Computed values

K2NiF4-type SnBa2O4 by PET-OMat-S (machine-learned potential) => volume 17.1 Å³/atom [experiment: volume = 16.17 Å³/atom (diffraction)]
B20 CoSi [P213] by PET-OMat-S (machine-learned potential) => volume 10.9 Å³/atom
Sn6InCu3Au2 [P-3m1] by PBEsol => volume 21.2 Å³/atom
CuAuK4P2 [C2/m] by r²SCAN => volume 26.8 Å³/atom
TiNa2TeO6 [R-3] by MACE-MPA-0 (machine-learned potential) => volume 11.5 Å³/atom
Cu6ZnO8 [Fm-3m] by r²SCAN => volume 12.2 Å³/atom
BiSn6In6Cu8Sb3 [Pm] by PBEsol => volume 21.7 Å³/atom
Sn3SSe5 [P31m] by LDA => volume 24.0 Å³/atom
NiAuSn4 [P4/mmm] by r²SCAN => volume 22.7 Å³/atom
CaO4 [P2/m] by SevenNet-0 (machine-learned potential) (remark: doubtful: it relaxed to a cell whose proportions differ from the given one's by over 8%) => volume 15.1 Å³/atom
NbCo [P2/m] by r²SCAN => volume 13.9 Å³/atom
ZnKSb [P6_3/mmc] by PET-OMat-S (machine-learned potential) => volume 32.4 Å³/atom [experiment: volume = 31.24 Å³/atom (diffraction)]
In3Pd2Mg2 [C2/m] by PBEsol => volume 20.0 Å³/atom
IrLu6O12 [R-3] by HSE06 => volume 12.8 Å³/atom
TaPt2Ni [Pmmn] by r2SCAN+rVV10 => volume 14.3 Å³/atom
AlCoLa2O6 [R-3] by r2SCAN+rVV10 => volume 10.8 Å³/atom
Mo2AlTlO8 [P-3m1] by r²SCAN => volume 16.5 Å³/atom
ordered Cd0.2Hg0.8Se0.2Te0.8 [Imm2] by PBEsol => volume 33.3 Å³/atom
Al2NiPd6 [Fmmm] by PET-OMat-S (machine-learned potential) => volume 14.4 Å³/atom
Sc3CuO6 [P-1] by PBEsol => volume 10.7 Å³/atom
AlAu6Pd2 [C2/m] by PBEsol => volume 16.1 Å³/atom
Rh3Ta [R-3m] by PBEsol => volume 14.2 Å³/atom [experiment: Rh3Ta (Pm-3m): volume = 14.38 Å³/atom (diffraction)]
Pt6MoCr [P-6m2] by HSE06 (remark: doubtful) => volume 15.0 Å³/atom
MoCo2 [P63/mmc] by r²SCAN => volume 11.7 Å³/atom